crystal & symmetry & case & measured & theory & remark & result \\
\hline
Ag2RuBr6 & R-3 & sheet, 1 layer & - & rVV10 & - & maximum local spin moment 1.112 μB \\
skippenite (Bi2Se2Te) & R-3m & Hf substituting for Bi, 1 in 14 & undoped Bi2Se2Te (alloy, R-3m): band gap = 0.25 eV (ARPES at 10-80 K) & DFT-LDA & - & calculated largest energy gap near the Fermi level 0.857 eV; calculated energy gap between occupied and unoccupied states 0.000 eV \\
NiRh₄(110) & I4/m & 12.5 Å film & - & r²SCAN & - & density of states N(E) averaged over approximately EF ± 0.2 eV 1.591 states/eV per atom \\
strontium tellurate & P2/c & - & - & GGA-PBEsol & - & lowest zone-center optical phonon frequency (negative if imaginary) 47.83 cm-1 \\
AlN₇Sc₄Y₂ & R-3m & neutral vacant Y site, 42-atom cell & - & EV93 & doubtful & total magnetization of the cell 0.038 μB; maximum local spin moment 0.008 μB \\
Au₅Pt₄(110) & I4/mmm & 12.1 Å film & - & r²SCAN+D3(BJ)-ATM+SOC & - & calculated E_gap 0.0 eV \\
lanthanum indate(11-20) & P6₃/mmc & 7.6 Å film & - & HSE & - & conduction band minimum below the vacuum level 2.3 eV \\
Ca₂GaIr₂(100) & Immm & 4.0 Å film & - & GGA-PBEsol & - & specific surface energy 1.2 J/m² \\
Au₄Er(101) & I4/m & 3.5 Å film & - & GGA-PBEsol & - & avg. NN distance rNN 2.779 angstrom; film thickness (nucleus to nucleus) 2.871 angstrom; minimum interatomic distance 2.689 angstrom \\
Ni₅PV & P4/mmm & - & - & HSE12 & - & magnetic moment per atom 0.3 μB per atom \\
HSe₂Ta & R3m & two-dimensional crystal, 3 layers & - & mBEEF & doubtful & ionisation energy 6.1 eV \\
In₂Te(0001) & P-3m1 & 5.5 Å film & - & GGA-PBEsol & - & ionisation energy 4.4 eV \\
TiNbCAs & P-6m2 & Si substituting for As (next to 6 Ti), 1 in 8 & - & r²SCAN & - & substitution energy 1.4 eV \\
Na₂O₃U & C2/m & - & - & CHGNet 0.3.0 (machine-learned potential) & - & atomic volume 15 Å³/atom \\
HfNi₁₁P & C2/m & neutral vacant Ni site (next to 10 Ni), 26-atom cell, from the pure elements & - & r²SCAN & doubtful: the cells may be in different spin or electronic states, so their differences needn't come from the stated change & energy of formation 1.0 eV \\
CdPb₃SSe₃ & Imm2 & - & - & r²SCAN+rVV10 & - & calculated E_gap 1.1 eV \\
AgAs₂LiRa & F222 & - & - & GGA-PBEsol & - & incompressibility 54 GPa \\
Mn₂NiO₈ & P-3 & two-dimensional crystal, 1 layer & - & LDA+U+SOC & - & magnetic moment per atom 0.2 μB per atom \\
Co₂IrW(110) & Cmcm & 9.1 Å film & - & GGA-PBEsol & - & specific surface energy 3.1 J/m² \\
Al₂Au₄MgSc & R-3m & neutral Au on the Al site, 32-atom cell, from the pure elements & - & GGA-PBEsol & - & energy of formation 0.2 eV \\
Al₂AsSb(010) & Pmc2₁ & 14.4 Å film & - & DFT-LDA & - & specific surface energy 0.7 J/m² \\
Al₄Ca₂PdPt₃ & P-4m2 & neutral vacant Pt site (5-fold site), 30-atom cell, from the pure elements & - & GGA-PBEsol & - & energy of formation 3.1 eV \\
AsCoCu & P4/nmm & Sn incorporated on the As sublattice, 1 in 8 & - & GGA-PBEsol & - & density of states N(E) averaged over approximately EF ± 0.4 eV 0.647 states/eV per atom; maximum local spin moment 0.000 μB \\
Y2Pt6Si & C2/m & (100) surface, 9.3 Å film & - & HSE & - & density of states N(E) averaged over approximately EF ± 0.2 eV 0.413 states/eV per atom \\